First-principles data

- Pb2Mg2SSe3 in P4mm, at 6 GPa: DFT-PBEsol m_e* 0.24 mₑ
- KRb5Ag2Br4 (potassium rubidium silver bromide) in C2/m, #12, -0.75% [100] uniaxial strain: DFT-r2SCAN m_e* 0.69 mₑ
- Na3CrH6 (sodium chromium hydride) in C2/m, #12, ε_biax = -1.5% in the (001) plane: DFT-PBEsol m_e* 0.86 mₑ
- CH2ClI in Pna21, +1% biaxial strain in the (001) plane, other dimensions held: r2SCAN+D3(BJ) m_e* 1.42 mₑ
- SrAlGeH in P3m1, +2% biaxial strain in the (10-10) plane: DFT-PBEsol m_e* 0.21 mₑ
- Na2FeC5N6H4O3 in Pnnm, #58: DFT (LDA) m_e* 9.07 mₑ
- SnPbCd2Br4I4 in P-1, #2, under biaxial strain of +2.25% in the (100) plane, other dimensions fixed: DFT-HSE06 m_e* 0.38 mₑ
- MgMoN2 (magnesium molybdenum nitride) in P63/mmc, #194, -0.5% [11-20] uniaxial strain: GLLB-SC m_e* 0.59 mₑ
- γ-PbGe4O9, +3.6% [100] uniaxial strain: LAK (remark: doubtful) m_e* 1.88 mₑ
- BaSrHfS4 in Cmmm, +1% biaxial strain in the (001) plane: DFT-r2SCAN (remark: doubtful) m_e* 0.27 mₑ
- C34H16 in P21/c, -0.75% biaxial strain in the (001) plane: r2SCAN+D3(BJ) m_e* 1.24 mₑ
- Li7TaO6 in R3, +1% biaxial strain in the (10-10) plane: DFT (LDA) (remark: doubtful: the differences between the cells may be largely numerical noise or rounding) m_e* 2.27 mₑ
- CaC4O4 in I41/amd, +1.6% uniaxial strain along [100]: TM m_e* 2.23 mₑ
- ordered PbS0.25Se0.75 in Cmmm, #65: TM (remark: doubtful) m_e* 0.14 mₑ
- PbB2O3F2 in P31m, #157: DFT-HSE06 m_e* 0.93 mₑ
- Sr2ZnO2I2 in C2/m: DFT (LDA) m_e* 0.31 mₑ
- ZnSe in P42/mnm, +0.75% biaxial strain in the (100) plane: DFT-HSE06 m_e* 0.14 mₑ; vs lab value: unstrained ZnSe (F-43m): electron mass = 0.13 m_e
- RuF2Br2 in Cmmm: r2SCAN+rVV10 (remark: not the ground state) m_e* 1.98 mₑ
- α-cristobalite GeO2 in P41212, #92: GLLB-SC m_e* 0.51 mₑ
- MgZnC (magnesium zinc carbide) in P-43m, #215: mBJ m_e* 0.49 mₑ
- Ne in Fm-3m, #225: rVV10 m_e* 0.77 mₑ; vs lab value: Ne (solid, Fm-3m): electron mass = 0.5 m_e (from Wannier series of methyl iodide impurity, impurity absorption spectra)
- Be2SnGePAs3 in P1, #1, under an applied pressure of 1.5 GPa: GLLB-SC m_e* 0.33 mₑ
- Na3CaYTe4 (sodium calcium yttrium telluride) in P-43m, #215: DFT-PBEsol m_e* 0.88 mₑ
- CaClI in C2/m: r2SCAN+rVV10 (remark: doubtful) m_e* 0.77 mₑ
- BeHgZn3Se5 in Imm2: DFT-r2SCAN m_e* 0.13 mₑ
- Si3GeC2 in Cmc21, +1% uniaxial strain along [100], other dimensions held: GLLB-SC m_e* 0.33 mₑ
- NaLiBeGeSe4 in I-4, #82, -0.5% [001] uniaxial strain: revTPSS m_e* 0.68 mₑ
- WMo2Se6 (tungsten molybdenum selenide) in P-6m2, #187, ε_biax = +1.5% in the (0001) plane: r2SCAN+D3(BJ) m_e* 0.70 mₑ
- C16H4I4N4 in P-1, #2: r2SCAN+D3(BJ) (remark: doubtful) m_e* 4.22 mₑ
- Na2BaSrB2O6 in Cm, #8, ε_biax = +1% in the (100) plane: DFT-PBEsol m_e* 0.51 mₑ
- Cs4HfO4 (cesium hafnium oxide) in C2/m, #12: DFT-r2SCAN m_e* 0.97 mₑ
- MgZnGa2Al2O8 in Imm2, -1.5% biaxial strain in the (001) plane: DFT-r2SCAN m_e* 0.33 mₑ